Calculated properties

Within PET-OMAD-S (machine-learned potential), tetragonal PbTiO3 (No. 99) (+3% uniaxial strain along [100]) (remark: doubtful: the cells may differ in a second way, such as a distortion that only some of them made, so their differences needn't come from the stated change) is found to have a lowest q = 0 optical phonon frequency ν_opt (minus sign if imaginary) of 58.44 cm-1.
Within PET-OMat-S (machine-learned potential), ZrTaSiGe (No. 25) is found to have a lowest q = 0 optical phonon frequency ν_opt (minus sign if imaginary) of 54.94 cm-1.
Ta2O5 (Pmmn) (at 10 GPa) was studied in GGA-PBEsol, where its enthalpy relative to the I4/mmm phase equals -446.8 meV atom⁻¹.
Within PBE+U, LiFeNbO4 (No. 95) is found to have a unit-cell edge length a of 6.301 Å and a unit cell dimension c of 8.338 Å.
Within mBJ, VO (R-3m) is found to have a calculated energy band gap of 2.31 eV.
Pt3Zn3As2 (No. 25) (on the lattice of Pt3Zn3Sb2) was studied in GGA-PBEsol, where its density of states N(E) averaged over approximately E_F ± 0.2 eV equals 0.486 states/eV per atom.
Within GGA-PBEsol, BC2N (P2221) is found to have a unit-cell edge length a of 3.582 Å, a lattice parameter b of 3.632 Å, a unit cell dimension c of 3.587 Å, a density of 3.475 g/cm^3, a mean nearest-neighbour distance of 1.547 Å and a shortest bond length from B to its first coordination sphere of 1.572 Å.
gaspéite (NiCO3) was studied in LAK, where its highest spin moment of any atom equals 1.704 Bohr magnetons. When it is measured, the ordered moment is 1.9 μB (for Ni, at 4.5 K, by neutron diffraction, on a powder).